{"formula": "nickel (Ni)", "sg": "Fm-3m, no. 225", "expt.": "volume 10.94 Å³/atom (diffraction)", "xc": "revTPSS", "mean atomic volume [Å^3/atom]": 10}
{"formula": "alpha-ThSi2-type lanthanum disilicide", "xc": "r2SCANh", "mean atomic volume [Å^3/atom]": 22}
{"formula": "tetragonal tungsten disilicide", "sg": "I4/mmm, no. 139", "expt.": "volume 13.48 Å³/atom (diffraction)", "xc": "HSEsol", "mean atomic volume [Å^3/atom]": 13}
{"formula": "cubic cadmium fluoride", "expt.": "volume 13.03 Å³/atom (diffraction)", "xc": "PET-MAD (a learned potential that was trained on r2SCAN), at its own relaxed structure and not DFT's", "mean atomic volume [Å^3/atom]": 13}
{"formula": "antifluorite sodium selenide", "expt.": "volume 26.31 Å³/atom (diffraction)", "xc": "vdW-DF-cx", "mean atomic volume [Å^3/atom]": 27}
{"formula": "3C-silicon carbide", "expt.": "volume 10.35 Å³/atom (diffraction)", "xc": "optB86b-vdW", "mean atomic volume [Å^3/atom]": 10}
{"formula": "alpha-tin monoxide", "expt.": "volume 17.48 Å³/atom (diffraction)", "xc": "RPBE", "mean atomic volume [Å^3/atom]": 22}
{"formula": "Fe2LuO4", "sg": "R-3m, no. 166", "expt.": "volume 12.34 Å³/atom (diffraction)", "xc": "MS2", "mean atomic volume [Å^3/atom]": 12}